Simulation summary

1. orthorhombic LiGa2As2 (No. 65): DFT-PBEsol calculated band gap 0.0 eV
2. WSSe (P-6m2), -2.4% biaxial strain in the (0001) plane, other dimensions held: PBE+D3(BJ) calculated band gap 0.5 eV; vs expt.: WSSe (P3m1): optical gap = 1.89 eV (film, 1 layer, 4 K, reflectance contrast and photoluminescence)
3. cubic Pb2HfTiO6 (No. 225): DFT-r2SCAN calculated band gap 2.8 eV
4. tetragonal CoNi3Al4 (No. 123): rSCAN calculated band gap 0.0 eV
5. Ba2LaNbS6 (C2/m), -0.8% biaxial strain in the (001) plane: HSE06@PBE (remark: doubtful: the step to a band edge, which was taken from another method's bands, may not hold here) calculated band gap 1.9 eV
6. PbO, sheet, +1% biaxial strain in its plane: HSE06@PBE calculated band gap 3.8 eV
7. LiGa3 (Pm-3m), on the lattice of LuGa3: DFT-r2SCAN calculated band gap 0.0 eV
8. tetragonal HZO (No. 115), constrained to the HfGeO4 lattice: DFT-r2SCAN calculated band gap 5.0 eV
9. orthorhombic SnGe2Se2Te (No. 71): DFT-PBE calculated band gap 0.0 eV
10. hexagonal BaFe2Se4 (No. 182): DFT-PBEsol calculated band gap 0.4 eV
11. orthorhombic SnSi2O6 (No. 21), uniaxial strain ε = +3% along [010]: r²SCAN+D3(BJ) calculated band gap 3.9 eV
12. hexagonal Mg2Pd3O8 (No. 186), [1-100]–[0001] shear strain: +3.38%: PBE0@PBE calculated band gap 3.2 eV
13. orthorhombic V3Cr3Ga2 (No. 25): optB88-vdW calculated band gap 0.0 eV
14. cubic SrNbO3, uniaxial strain ε = -1.5% along [110]: DFT-r2SCAN calculated band gap 0.0 eV
15. trigonal GaAl2P3 (No. 156): DFT-HSE06 calculated band gap 2.3 eV
16. Ca2CuSbO4 (P4/mmm): DFT-PBEsol calculated band gap 0.0 eV
17. cubic perovskite BTO, uniaxial strain ε = +3% along [001]: GW (G0W0 from PBEsol) calculated band gap 3.1 eV; vs expt.: unstrained BaTiO3 (Pm-3m): band gap = 3.41 eV (thermal gap from high-temperature equilibrium conductivity (above 600 C), conductivity minimum vs PO2)
18. Rh5B4 (P63/mmc), +2.4% biaxial strain in the (10-10) plane, other dimensions held: DFT-PBEsol calculated band gap 0.0 eV
19. VSeTe, sheet, -0.5% biaxial strain in its plane: AM05 (remark: doubtful: the gap is so narrow that the bands may be crossed or inverted) calculated band gap 0.1 eV
20. beta-tin nitride: PBE0@PBE calculated band gap 2.0 eV; vs expt.: Sn3N4 (γ, spinel, Fd-3m): band gap = 1.55 eV
21. tetragonal ZrTaCoSi2 (No. 119), under biaxial strain of -1% in the (001) plane: DFT-PBEsol calculated band gap 0.0 eV
22. hexagonal Ge3Sn3N8 (No. 174), under biaxial strain of +2.4% in the (0001) plane: DFT (LDA) calculated band gap 0.2 eV
23. orthorhombic GaAl2Sb3 (No. 44), uniaxial strain ε = -2% along [010]: DFT-PBE calculated band gap 0.6 eV
24. GeSi9 (R3m), +1.6% uniaxial strain along [0001]: GFN1-xTB (tight binding) calculated band gap 0.3 eV
25. ScN (Fm-3m), on the lattice of InN: DFT-HSE06 calculated band gap 1.1 eV; vs expt.: unstrained ScN (Fm-3m): band gap = 0.9 eV
26. orthorhombic NbV2In (No. 40), under biaxial strain of +0.75% in the (001) plane: DFT-PBEsol calculated band gap 0.0 eV
27. rhombohedral Sr2LaRuO6 (No. 148), under biaxial strain of +3% in the (11-20) plane: DFT-PBE calculated band gap 0.4 eV
28. trigonal ScGaAl2N4 (No. 156): PBE0 calculated band gap 4.9 eV
29. monoclinic Sc2MgCdAl2O8 (No. 6): DFT-PBEsol calculated band gap 2.9 eV
30. monoclinic HfNbTi2O8 (No. 6), [100]–[010] shear strain: +2.4%: RPBE calculated band gap 0.0 eV
31. monoclinic AuB3P3 (No. 6): DFT-PBE calculated band gap 0.0 eV
32. orthorhombic cadmium sulphate (No. 63): DFT-HSE06 calculated band gap 5.0 eV